Calculated properties

Formula  Symmetry  Case  Method  Volume [Å³ per atom]  measured
SrIF  Pnma  -  HSEsol  27.2  -
AlGaLa  I41md  -  r²SCAN  24.6  -
Ti2SiC MAX phase  -  -  r²SCAN  12.9  -
ordered Ba0.5Sr0.5MoO3  P4/mmm  -  r²SCAN  13.0  -
PdCo  R-3m  -  r²SCAN  13.1  -
VBaK2As2  C2/m  -  r²SCAN  32.3  -
orthorhombic K3SbS4  -  -  PBE  30.8  volume = 29.12 Å³/atom (diffraction)
Os5NiNb2  I4/mmm  -  r²SCAN  14.5  -
NaInTe2  I-4m2  -  HSEsol  32.9  NaInTe2 (I4/mcm): volume = 31.53 Å³/atom (diffraction)
CHNCl4  P-1  -  r2SCAN+D4  20.2  -
BeKH3  R3m  -  r²SCAN  14.2  BeKH3 (P21/c): volume = 16.82 Å³/atom (diffraction)
β-PbO2  -  -  PBE  14.8  volume = 13.88 Å³/atom (diffraction)
Ni2OsIr3  P4/mmm  no spin  r²SCAN  13.0  -
Mo2Cs3Br9  P-3m1  -  r2SCAN+rVV10  32.6  Mo2Cs3Br9 (P63/mmc): volume = 33.18 Å³/atom (diffraction)
ordered LiGa0.5Al0.5S2  Pc  -  PBE  20.4  -
AlPtLa  P-6m2  -  r²SCAN  23.4  -
FeNaK2O2  Ibam  -  r²SCAN  17.9  -
Au5S2Br  Imma  -  r2SCAN+rVV10  26.4  -
Pt4KSiAs2  P4/mmm  non-spin-polarized  r²SCAN  19.9  -
Ba4NBr4F  I222  -  r2SCAN+rVV10  31.6  -
Mn2LaAs2  I4/mmm  -  r²SCAN  20.5  -
CsHSO4  P21  -  r2SCAN+rVV10  15.7  CsHSO4 (P21/c): volume = 16.35 Å³/atom (diffraction)
ordered Rb0.5Li0.5GdO2  Cmcm  -  PBE  15.5  -
RbPb2Br5  I4/mcm  -  PBE  35.2  volume = 32.05 Å³/atom (diffraction)